* GaN, ε<sub>biax</sub> = +4.5% in the (0001) plane: PBEsol volume 12.1 Å³ per atom [expt.: unstrained GaN (P63mc): volume 11.52 Å³/atom (diffraction)]
* P-AuBr, ε<sub>biax</sub> = -1.2% in the (001) plane: PBE+D3 mean electron effective mass 0.56 electron masses
* BaSnS<sub>2</sub> (P2<sub>1</sub>/c, no. 14), (010) plane strained biaxially by +3%, remaining dimensions unchanged: LDA mean electron effective mass 0.38 electron masses
* ZrCrN<sub>2</sub> (R-3m, no. 166): r2SCAN calculated band gap 0.00 eV
* ZnNiPCl (I-4m2, no. 119), under 1.5 GPa pressure: PW91 calculated band gap 0.00 eV
* Ga<sub>2</sub>Al<sub>2</sub>SbAs<sub>3</sub> (Amm2, no. 38): PBEsol volume 24.2 Å³ per atom
* InAl<sub>2</sub>Sb<sub>3</sub> (P3m1, no. 156), ε = +1% along [0001], all other strain components zero: SevenNet-l3i5 (machine-learned potential) (remark: without LO-TO splitting) highest zone-center phonon frequency 262 cm⁻¹
* InBP2 (R3m): PET-OMat-S (machine-learned potential) bulk modulus 80 GPa